Calculated properties

Formula	Symmetry	Case	Method	Result	experiment
TaRuRhCu	P4mm	-	GGA-PBEsol	elastic tensor component C13 173.5 GPa; elastic tensor component C33 420.4 GPa; elastic tensor component C44 107.6 GPa; direction-averaged ωp 3.890 eV; bare in-plane plasma frequency ωp,ab 4.152 eV; ħω_p,c 3.305 eV	-
ZrVC2	R3m	-	GGA-PBEsol	elastic tensor component C13 130.4 GPa; elastic tensor component C33 281.2 GPa; elastic tensor component C44 34.84 GPa; νH 0.377; polycrystalline longitudinal sound velocity 6.874 km s⁻¹; S-wave velocity of the polycrystalline material 3.052 km s⁻¹	-
Ta2WCu	P4/mmm	-	r²SCAN	elastic tensor component C13 156.6 GPa; elastic tensor component C33 308.7 GPa; elastic tensor component C44 55.95 GPa; direction-averaged ωp 4.779 eV; bare in-plane plasma frequency ωp,ab 4.505 eV; ħω_p,c 5.286 eV	-
breithauptite (NiSb)	-	-	GGA-PBEsol	elastic tensor component C13 90.01 GPa; elastic tensor component C33 199.6 GPa; elastic tensor component C44 70.19 GPa; νH 0.309; polycrystalline longitudinal sound velocity 4.792 km s⁻¹; S-wave velocity of the polycrystalline material 2.519 km s⁻¹	-
gamma-TiAl	-	under 6 GPa	GGA-PBEsol	elastic tensor component C13 114.7 GPa; elastic tensor component C33 195.8 GPa; elastic tensor component C44 136.8 GPa; νH 0.273; polycrystalline longitudinal sound velocity 7.705 km s⁻¹; S-wave velocity of the polycrystalline material 4.306 km s⁻¹	TiAl (γ, P4/mmm) at ambient pressure: Poisson's ratio 0.238
MgHg2S3	I-4m2	-	GGA-PBEsol	elastic tensor component C13 52.65 GPa; elastic tensor component C33 66.62 GPa; elastic tensor component C44 24.32 GPa; νH 0.373; polycrystalline longitudinal sound velocity 3.699 km s⁻¹; S-wave velocity of the polycrystalline material 1.663 km s⁻¹	-
hcp Hf	P63/mmc	-	GGA-PBE	elastic tensor component C13 68.65 GPa; elastic tensor component C33 195.2 GPa; elastic tensor component C44 54.61 GPa; νH 0.278; polycrystalline longitudinal sound velocity 3.731 km s⁻¹; S-wave velocity of the polycrystalline material 2.070 km s⁻¹	C13 66 GPa (experimental value quoted from Landolt-Börnstein), C33 197 GPa (hcp, single crystal), C44 55.7 GPa (hcp, 298 K), Poisson's ratio 0.26 (293 K), longitudinal speed of sound 3671 m/s, transverse speed of sound 2000 m/s (hcp)
CaMg2As2	P-3m1	-	GGA-PBEsol	elastic tensor component C13 27.34 GPa; elastic tensor component C33 88.01 GPa; elastic tensor component C44 42.13 GPa; νH 0.212; polycrystalline longitudinal sound velocity 5.490 km s⁻¹; S-wave velocity of the polycrystalline material 3.319 km s⁻¹	-
famatinite-type In0.25Ga0.75P	-	-	GGA-PBEsol	elastic tensor component C13 58.14 GPa; elastic tensor component C33 121.3 GPa; elastic tensor component C44 59.72 GPa; νH 0.255; theoretical Vickers hardness (Hv, empirical model) 7.019 GPa; polycrystalline longitudinal sound velocity 5.692 km s⁻¹	-
tetragonal PbTiO3	P4mm	(001) plane strained biaxially by +1%	GGA-PBEsol	elastic tensor component C13 72.27 GPa; elastic tensor component C33 61.07 GPa; elastic tensor component C44 50.45 GPa; energy relative to the unstrained structure 1.003 meV atom⁻¹; mean in-plane stress (negative in compression) 1.387 GPa; νH 0.262	unstrained PbTiO3 (P4mm): C13 77 GPa (single crystal, Brillouin scattering), C33 105 GPa (single crystal, Brillouin scattering); unstrained PbTiO3 (perovskite, P4mm): C44 65 GPa (300 K, Brillouin scattering); unstrained PbTiO3 (tetragonal perovskite, P4mm): Poisson's ratio 0.2
Mo2CSi	P-6m2	-	r²SCAN	elastic tensor component C13 184.2 GPa; elastic tensor component C33 541.7 GPa; elastic tensor component C44 206.3 GPa; direction-averaged ωp 3.972 eV; bare in-plane plasma frequency ωp,ab 3.488 eV; ħω_p,c 4.796 eV	-
TiNb2	P-3m1	-	GGA-PBEsol	elastic tensor component C13 122.8 GPa; elastic tensor component C33 232.9 GPa; elastic tensor component C44 46.28 GPa; direction-averaged ωp 5.142 eV; bare in-plane plasma frequency ωp,ab 4.725 eV; ħω_p,c 5.887 eV	-